Simulation summary

Formula, Symmetry, System, Functional, Remark, Result, measured
MgInAlTe₄, "I4̄, #82", -1% uniaxial strain along [100], r²SCAN, -, static dielectric constant ε0 9.5, -
TiTaGaC, "P3̄m1, #164", +1.5% biaxial strain in the (0001) plane, GGA-PBEsol, -, V/N 13.9 Å³ per atom, -
Ag₆TeS₆, "R3̄m, #166", -, GGA-PBEsol, -, Debye temperature derived from elastic moduli 187.6 K, -
Ta₃PtN, "Pm3̄m, #221", on the lattice of V3PtN, revTPSS, -, average DOS within approximately ±0.2 eV of the Fermi level 0.570 states/eV per atom, -
BaPtAl2, R-3m, -, PET-OMat-S (machine-learned potential), -, K0 57 GPa, -
CaNiZn, Imma, on the lattice of CaNiAu, MS-PBEl, -, average DOS within approximately ±0.2 eV of the Fermi level 0.643 states/eV per atom, -
FeB-type manganese monoboride, -, -2% biaxial strain in the (100) plane, PET-OMat-S (machine-learned potential), -, V/N 8.2 Å³ per atom, "unstrained MnB (Pnma): volume = 8.59 Å³/atom (300 K, diffraction)"
ZrNb2ReS8, P3m1, -, r2SCAN+D3(BJ), without LO-TO splitting, highest optical phonon frequency at Γ 408 cm⁻¹, -
V₃Se, "Pm3̄n, #223", on the lattice of Nb3Se, GGA-PBEsol, -, average DOS within approximately ±0.2 eV of the Fermi level 0.945 states/eV per atom, -
MgZnSi, "F4̄3m, #216", on the lattice of MgZnGa, PET-OMAD-S (machine-learned potential), -, frequency of the lowest Γ-point optical mode (negative values denote imaginary frequencies) 216.0 cm⁻¹, -
BaZn2BiP, F222, -, HSE, -, V/N 24.7 Å³ per atom, -
PdF2-type magnesium fluoride, -, at 8 GPa, GGA-PBEsol, without LO-TO splitting, highest optical phonon frequency at Γ 506 cm⁻¹, "MgF2 (rutile, P42/mnm) at ambient pressure: highest zone-centre phonon = 511.2 cm⁻¹ (single crystal, 300 K, Raman spectroscopy)"
Hf₂WAg, "P4/mmm, #123", -, r²SCAN, -, ab-plane electron-phonon resistivity at room temperature 22.87 μΩ·cm; c-axis electron-phonon resistivity at room temperature 19.33 μΩ·cm; EPC constant λ 0.402; electron MFP at room temperature 5.677 nm, -
H₅NBr₂, "Imm2, #44", at 6 GPa, HSE06+D3, -, frequency of the lowest Γ-point optical mode (negative values denote imaginary frequencies) 97.11 cm⁻¹, -
Al₅P₃As₂, "Imm2, #44", at 1 GPa, r²SCAN, -, frequency of the lowest Γ-point optical mode (negative values denote imaginary frequencies) 85.90 cm⁻¹; directionally averaged lattice thermal conductivity κL at room temperature 46.47 W/(m K); average κL at room temperature (isotopically pure) 46.47 W/(m K), -
Co₂NiRu₅, "I4/mmm, #139", -, r²SCAN, -, total magnetic moment per atom 0.44 μB per atom, -
Sc3RhNi2, P4/mmm, -, GGA-PBEsol, -, average DOS within approximately ±0.2 eV of the Fermi level 0.578 states/eV per atom, -
rubidium hexafluorotantalate, "Fm3̄m, #225", "+2% uniaxial strain along [001], other dimensions held", optB88-vdW, -, calculated energy band gap 6.62 eV, -
Ca₃Sc₂O₆, "I4/mmm, #139", at 6 GPa, MN12-SX, -, calculated energy band gap 4.33 eV, -
Au₃Sn, "Pmmn, #59", -, HSE, -, frequency of the lowest Γ-point optical mode (negative values denote imaginary frequencies) 23.72 cm⁻¹, -
NiCuAg₃, "Cm, #8", at 4 GPa, r2SCAN+rVV10, -, V/N 14.1 Å³ per atom, -
gallium antimonide, "P4₂/mnm, #136", -, evGW0@r2SCAN, -, calculated lowest direct bandgap 0.979 eV, GaSb (F-43m): band gap = 0.68 eV (300 K)
Be3HgS3Se, R3m, -, BEEF-vdW, without LO-TO splitting, highest optical phonon frequency at Γ 608 cm⁻¹, -
La₂PtAu, "R3m, #160", -, GGA-PBEsol, -, K0 71 GPa, -